Sr₃B₂S₆ (C2/c) by the learned potential PET-MAD, at its own relaxed structure and not DFT's => MLIP-relaxed volume 23.33 Å³/atom, formation energy from a machine learning potential at its own optimized geometries -1.627 eV atom⁻¹, MLIP energy above competing phases (MLIP-relaxed structures) 0.0 meV per atom; vs experimental value: volume = 23.05 Å³/atom (diffraction)
Cr3S4 (I41/amd) by r2SCAN+U => formation enthalpy -0.86 eV atom⁻¹; vs experimental value: Cr3S4 (brezinaite, C2/m): formation enthalpy = -599.2 kJ/mol (298.15 K)